First-principles data

- GeNi6Sb (space group P4/mmm): r²SCAN V/N 11.8 Å3/atom
- Ba6Br2ClN3 (space group C2/m): r2SCAN+rVV10 V/N 28.3 Å3/atom
- Rb4KNp3O12 (space group Im-3m): r²SCAN V/N 16.9 Å3/atom
- V2MnGe (space group Ama2): r²SCAN V/N 13.0 Å3/atom
- Ag2HfRb2Se4 (space group C222): r2SCAN+rVV10 V/N 29.3 Å3/atom
- CaPb2As2 (space group R-3m): r2SCAN+rVV10 V/N 28.4 Å3/atom
- Co4PtAl5 (space group P4/mmm): r²SCAN V/N 12.1 Å3/atom
- MgMn4O8 (space group Pm): r2SCAN+U V/N 10.5 Å3/atom
- In2GaCrBr6 (space group R-3): r2SCAN+U+rVV10 V/N 30.0 Å3/atom
- Ta5Zn (space group P4/mmm): r²SCAN V/N 17.3 Å3/atom
- Ga2PtSr3 (space group Pnma): r²SCAN V/N 30.6 Å3/atom
- K2Se4UY (space group P2/m): r2SCAN+rVV10 V/N 29.5 Å3/atom
- Ba2MgSr (space group P4/mmm): r²SCAN V/N 52.6 Å3/atom
- La8MgHf4O20 (space group Pm): r²SCAN V/N 16.1 Å3/atom
- Y2AuO4 (space group I4/mmm): r²SCAN V/N 13.6 Å3/atom
- AuIn2Pt (space group P-3m1): r²SCAN V/N 21.4 Å3/atom
- C22H20F4I2N4O2 (space group P-1): r2SCAN+rVV10 V/N 10.3 Å3/atom
- C8H7N3S2 (space group P212121): r2SCAN+rVV10 V/N 10.4 Å3/atom
- FeMgO14P4V (space group P1): r2SCAN+U V/N 12.3 Å3/atom
- AgBaCl6Cu2 (space group P-1): r2SCAN+U+rVV10 V/N 26.4 Å3/atom
- Ge (space group Pbcm): r²SCAN V/N 23.5 Å3/atom; vs lab value: Ge (Fd-3m): volume 22.63 Å³/atom (diffraction)
- Co3Cs2F12Sc (space group P-1): r2SCAN+U V/N 16.1 Å3/atom
- Cs4Pm3TbSe8 (space group R-3m): r2SCAN+rVV10 V/N 33.3 Å3/atom
- CoPdZnZr (space group F-43m): r²SCAN V/N 15.3 Å3/atom
- AgAuSe (space group C2/m): r²SCAN V/N 23.0 Å3/atom
- ordered Cs0.5Rb0.5SbSe2 (space group C2): r2SCAN+rVV10 V/N 37.7 Å3/atom
- Ba2CrSe6Ti (space group P-3m1): r2SCAN+rVV10 V/N 25.2 Å3/atom
- Mn5Co (space group Cmmm): r²SCAN V/N 13.6 Å3/atom
- BaSrZn4 (space group Imm2): r²SCAN V/N 24.6 Å3/atom
- BCFeSc (space group P4/nmm): r²SCAN V/N 10.9 Å3/atom
- Ba2NiO6Po (space group C2/m): r2SCAN+U V/N 14.8 Å3/atom
- Ba3Cu2Er2O10Pt (space group C2/m): r2SCAN+U V/N 14.2 Å3/atom